1. ordered SnS<sub>0.5</sub>Se<sub>1.5</sub> in P-3m1, no. 164, (0001)-plane biaxial strain: +3%: PBE+D3(BJ) computed band gap 0.2 eV
2. Cs<sub>4</sub>RhCuC<sub>4</sub> in P-3m1, no. 164: DFT (PBEsol) computed band gap 1.0 eV
3. CdZnAl<sub>4</sub>O<sub>8</sub> in Cm, no. 8: HSE06@PBE computed band gap 3.7 eV
4. InGa<sub>2</sub>Al<sub>2</sub>As<sub>5</sub> in Cm, no. 8, (001)-plane biaxial strain: -1%: DFT (PBE) computed band gap 0.6 eV
5. HfSiC<sub>2</sub> in R3m, no. 160: DFT (r2SCAN) computed band gap 1.6 eV
6. Ti<sub>2</sub>Sn<sub>3</sub>S<sub>5</sub>Se<sub>5</sub> in P3m1, no. 156, (0001)-plane biaxial strain: -1.5%: optB88-vdW (remark: doubtful: so small a gap may close between the k-points) computed band gap 0.0 eV
7. 4H-SiC: HSE06@PBE computed band gap 3.2 eV [experiment: band gap 3.23 eV (4H, approximate)]
8. monoclinic KLiH2O2 in Pm, no. 6, -3% (100) biaxial strain: HSE06@PBE computed band gap 4.8 eV
9. PdPtS<sub>2</sub> in Pmmm, no. 47, ordering with Pmmm symmetry, 67% of pairs unlike: HSEsol computed band gap 0.9 eV
10. ordered KCl<sub>0.5</sub>Br<sub>0.5</sub> in R-3m, no. 166, (0001)-plane biaxial strain: +1.6%: GW (G0W0 from PBE) computed band gap 7.2 eV
11. ordered Ge<sub>0.5</sub>Si<sub>0.5</sub>O<sub>2</sub> in C2, no. 5, (001)-plane biaxial strain: +1.6%: HSE06@PBE computed band gap 6.4 eV
12. NaCuO<sub>2</sub> in Cmc2<sub>1</sub>, no. 36: DFT (PBEsol) computed band gap 1.1 eV
13. PbSnO<sub>3</sub> in P4mm, no. 99, constrained to the PbTiO<sub>3</sub> lattice: hybrid DFT (HSE06) computed band gap 3.0 eV [experiment: unstrained PbSnO3 (Fd-3m): band gap 2.8 eV (powder, UV-vis diffuse reflectance)]
14. Mn<sub>2</sub>PF in R-3m, no. 166, constrained to the Ni<sub>2</sub>PF lattice: DFT (LDA) computed band gap 0.0 eV
15. InGaSeTe in P-6m2: hybrid DFT (HSE06) computed band gap 1.0 eV
16. WO3 in Im-3, +5.4% shear strain between [001] and [110]: DFT (PBE) computed band gap 0.6 eV [experiment: unstrained WO3 (phase not stated): band gap 2.7 eV (indirect, approximate)]